Computed values

* CuPb2Sn2 (Ccc2): r2SCAN meta-GGA E_f 0.1 eV atom⁻¹
* SnTe5, sheet: DFT (PBEsol) E_f 0.1 eV atom⁻¹
* TiInP2 (P4/mmm): DFT-LDA cell volume per atom 18 Å³/atom
* TiSn4S9Se (P3m1): PBE+D3(BJ) cell volume per atom 22 Å³/atom
* Hf2ZrSnSe8 (R3m): DFT (PBE) density of states within about 0.4 eV of the Fermi energy 0.305 states/eV per atom
* Zr3Ta5C8 (R-3m): rSCAN (remark: doubtful: it includes the strain energy of another functional's geometry) E_f -0.9 eV atom⁻¹
* ordered BaHf0.25Zr0.25Ti0.5O3 (Amm2), -2% biaxial strain in the (100) plane: DFT (PBE) (remark: doubtful: the result may have an error that comes from the set-up or the analysis) electron effective mass m* 1.07 mₑ
* Al2AsN (Cm), -0.5% biaxial strain in the (010) plane: SevenNet-l3i5 (machine-learned potential) total energy per atom referenced to zero strain 0.369 meV/atom, average in-plane normal stress (+ tensile, − compressive) -0.754 GPa
* Sr2Ni2O5 (P4/mmm): DFT (PBE) E_f -1.6 eV atom⁻¹
* 2H-WSe2 (P63/mmc), -2.4% uniaxial strain along [0001]: LDA (VWN) theoretical Eg^dir 1.493 eV; vs measured: unstrained WSe2 (P63/mmc): smallest direct gap 1.62 eV (spectroscopic ellipsometry)
* CrNi3Tl2Se4 (P-4m2), +1% uniaxial strain along [001], other dimensions held: DFT (PBE) theoretical Eg 0.0 eV
* Ba3Sc2O5F2 (I4/mmm): LAK E_f -3.7 eV atom⁻¹
* Al4SnO8 (C2/m): rigid-ion Morse (force field) softest optical mode frequency at q = 0 (negative if unstable) 153.5 cm-1
* Hf7CN6 (R-3m), -1% biaxial strain in the (0001) plane: PET-OMat-S (machine-learned potential) total energy per atom referenced to zero strain 3.287 meV/atom, average in-plane normal stress (+ tensile, − compressive) -4.490 GPa
* MgPdTe4 (P21/c): DFT (PBEsol) cell parameter a 6.718 angstrom, b 6.823 angstrom, lattice parameter c 6.899 angstrom, mass density 6.733 g/cm³, average distance from each atom to its closest neighbor 2.732 angstrom, β (conventional cell) 90.66 deg
* Mo3WTe8, sheet: revPBE workfunction 4.3 eV
* FeCo2Ni (Cmmm), -1.5% biaxial strain in the (001) plane: DFT (PBEsol) total magnetic moment per atom 1.6 Bohr magnetons per atom
* Y3InN4 (Pm-3m): AM05 theoretical Eg 0.0 eV
* ordered Sn0.125Ge0.125Si0.75 (R3m): GFN1-xTB (tight binding) arithmetic mean of the Voigt and Reuss shear moduli 36.69 GPa, Young's modulus (Voigt–Reuss–Hill average) 95.83 GPa, elastic modulus C11 135.9 GPa, elastic modulus C12 60.90 GPa, elastic modulus C13 52.97 GPa, elastic modulus C33 135.9 GPa
* ordered Ga0.5In0.5As0.5Sb0.5 (Pmm2), +2.25% shear strain between [100] and [010]: vdW-DF-C09 total energy per atom referenced to zero strain 0.791 meV/atom, shear stress component 0.390 GPa
* RbInS2 (I4/mcm): r2SCAN meta-GGA mass density 3.966 g/cm³, average distance from each atom to its closest neighbor 2.726 angstrom, cell parameter a 8.075 angstrom, lattice parameter c 6.792 angstrom, mean bond length between the Rb site and its 10 nearest neighbours 3.458 angstrom
* cubic zirconia: rev-vdW-DF2 (remark: without LO-TO splitting) highest optical phonon frequency at Γ 562 cm-1; vs measured: ZrO2 (monoclinic, P21/c): highest zone-centre phonon 757 cm⁻¹ (highest Raman-active mode, Raman spectroscopy)
* Mn2PI (R-3m), on the lattice of Mn2PBr: DFT (PBE) total magnetic moment per atom 1.2 Bohr magnetons per atom
* Li4Fe3CoS8 (R-3m): DFT (PBEsol) E_f -0.8 eV atom⁻¹